Calculated properties

Calculations on Hf3S8Sn (P-3m1) (biaxially strained by +2% in the (0001) plane) with PBE+D3(BJ) yield a volume of 22.4 Å³/atom. Calculations on Li7NbO6 (R3) with PET-OMAD-S (machine-learned potential) yield a volume of 9.1 Å³/atom. Calculations on B2O7PbSc2 (R32) with PET-OMAD-S (machine-learned potential) yield a volume of 16.6 Å³/atom. Calculations on omega-phase titanium with PBEsol yield a volume of 16.4 Å³/atom. Measurements on Ti (P63/mmc) find a volume of 17.64 Å³/atom (diffraction).